Computed values

- Ti2TaW5 in C2/m, monoclinic, +4.5% (001) biaxial strain: PET-OMAD-S (machine-learned potential) energy relative to the unstrained cell 53.03 meV/atom, mean in-plane stress, positive in tension 12.05 GPa
- VFeCoZn in F-43m, cubic: DFT-r2SCAN (remark: without LO-TO splitting) top optical phonon 287 cm⁻¹
- Ca2CuO3 in Immm, orthorhombic, -2% strain applied along the [100] axis: PET-OMat-S (machine-learned potential) volume 12.6 Å³ per atom [measured: unstrained Ca2CuO3 (Immm): volume = 12.56 Å³/atom (diffraction)]
- Cd3PBr2Cl in Pm, monoclinic: DFT-PBEsol (remark: doubtful) static permittivity 8.4
- KLiO in Cmce, orthorhombic: DD-RSH-CAM calculated band gap 6.21 eV
- MgZn5S3Se3 in P3m1, trigonal, -1.2% (0001) biaxial strain: MACE-MPA-0 (machine-learned potential) volume 22.2 Å³ per atom
- ordered Si0.5Ge2.5N4 in Cc, monoclinic: DFT-PBEsol (remark: doubtful: two programs disagree under PBEsol) energy of formation -0.34 eV per atom
- RhPd5 in P4/mmm, tetragonal, -2% (100) biaxial strain: DFT-HSE06 (remark: without LO-TO splitting) top optical phonon 242 cm⁻¹
- 3C-AlN, -1.5% strain applied along the [111] axis: DFT (LDA) calculated smallest direct gap 4.628 eV [measured: AlN (F-43m): smallest direct gap = 5.93 eV (film, spectroscopic ellipsometry)]
- Sr2Pt2Si3Ge3 in C2, monoclinic: HSEsol density of states within about 0.4 eV of the Fermi level 0.254 states/eV per atom, energy of mixing from SrPtGe3 and SrPtSi3 in the I4mm structure 3.031 meV/atom
- YSAt in P21/m: DFT-r2SCAN volume 37.6 Å³ per atom
- CuAgGa2S2Se2 in P1, triclinic, cell parameters taken from CuAgIn2S2Se2: DFT-r2SCAN lowest optical phonon at the zone centre (negative if imaginary) 44.33 cm⁻¹
- CaHfO3 in Imma: DFT-PBEsol (remark: without LO-TO splitting) top optical phonon 812 cm⁻¹
- Al4CO4 in I-4, tetragonal: SevenNet-l3i5+D3(BJ) (machine-learned potential) volume 11.8 Å³ per atom [measured: Al4CO4 (Cmc21): volume = 12.46 Å³/atom (diffraction)]
- La2PtCu in Amm2, orthorhombic, -3.6% (100) biaxial strain: LAK density of states within about 0.2 eV of the Fermi level 0.832 states/eV per atom, mean Fermi velocity 4.211 10⁵ m/s
- SiH3I in Cmc2_1, orthorhombic, at a pressure of 4 GPa: MACE-MPA-0+D3(BJ) (machine-learned potential) (remark: without LO-TO splitting) top optical phonon 2221 cm⁻¹